DFT results

[HSE] Cd2HgO3 (space group R-3m): volume = 15 Å³/atom
[r²SCAN+rVV10] CdAg2SiSe4 (space group I-42m): volume = 25 Å³/atom
[r²SCAN] Zr4MgC3 (space group R-3m): volume = 16 Å³/atom
[r²SCAN+rVV10] orthorhombic InLiSe2: volume = 26 Å³/atom
[rev-vdW-DF2] rhombohedral Al4C3: volume = 12 Å³/atom; vs lab value: volume = 11.42 Å³/atom (diffraction)
[r²SCAN] In3AgSr2 (space group Cm): volume = 29 Å³/atom
[r²SCAN+rVV10] hemimorphite (Zn4Si2O7(OH)2·H2O): volume = 11 Å³/atom; vs lab value: volume = 11.46 Å³/atom (70 K, diffraction)
[r²SCAN+rVV10] Au8Cu2Li (space group C2/m): volume = 16 Å³/atom
[HSE] MgCdTe2 (space group P-4m2): volume = 35 Å³/atom
[r²SCAN] Hg2PbO4 (space group C2/m): volume = 16 Å³/atom
[r²SCAN+rVV10] FeB-type CuY: volume = 21 Å³/atom
[r²SCAN+U] V2ScO6 (space group Cm): volume = 11 Å³/atom
[r²SCAN+rVV10] hexagonal Dy2O3: volume = 13 Å³/atom; vs lab value: Dy2O3 (Ia-3): volume = 15.01 Å³/atom (diffraction)
[r²SCANh] tetragonal TiMg2O4: volume = 11 Å³/atom
[r²SCAN+U] InCuBaF7 (space group C2/c): volume = 14 Å³/atom
[r²SCAN+U] Na6FeO4 (space group Cmc21): volume = 13 Å³/atom
[PBE0] Hf2ZrGeO8 (space group I-42m): volume = 11 Å³/atom
[r²SCAN] Nb2MoRu (space group Fm-3m): volume = 16 Å³/atom
[r²SCAN+rVV10] PTeSe3 (space group R3m): volume = 23 Å³/atom
[r²SCAN+D4] AlSiS (space group R-3m): volume = 21 Å³/atom
[r²SCAN] NbZr2Si2 (space group P4/mbm): volume = 18 Å³/atom
[r²SCANh] Ca2Ge3O8 (space group C2/m): volume = 12 Å³/atom
[HSEsol] orthorhombic CdCu2GeS4: volume = 19 Å³/atom; vs lab value: volume = 19.85 Å³/atom (diffraction)
[r²SCAN] Pd4Ga3Ge (space group R3): volume = 15 Å³/atom